{"compound": "B2 RuGa", "space_group": "Pm-3m", "method": "DFT (r2SCAN)", "enthalpy of formation [eV/atom]": -0.3, "observed": "formation enthalpy = -70.8 kJ/mol, or -0.367 eV per atom (give or take 0.024, by direct synthesis calorimetry)"}
{"compound": "Pb₂SnSe₂Te", "space_group": "I4/mmm", "method": "DFT-LDA", "enthalpy of formation [eV/atom]": -0.4}
{"compound": "HfNbCSi", "space_group": "P4/mmm", "method": "DFT (PBE)", "enthalpy of formation [eV/atom]": -0.1}
{"compound": "Ru₂CuNi intermetallic", "space_group": "P3m1", "method": "DFT (r2SCAN)", "enthalpy of formation [eV/atom]": 0.1}
{"compound": "Cu2InAlO4", "space_group": "R-3m", "method": "DFT-LDA", "enthalpy of formation [eV/atom]": -1.7}
{"compound": "HfWCN", "space_group": "P3m1", "method": "DFT (PBEsol)", "enthalpy of formation [eV/atom]": -0.7}
{"compound": "lithium iodide (LiI)", "space_group": "P6₃mc", "method": "PET-OMAD-S (machine-learned potential)", "enthalpy of formation [eV/atom]": -1.3, "observed": "LiI (Fm-3m): formation enthalpy = -271 kJ/mol (298 K)"}
{"compound": "LaScInN3", "space_group": "I4mm", "method": "PET-MAD-S 1.6 (machine-learned potential)", "enthalpy of formation [eV/atom]": -1.1}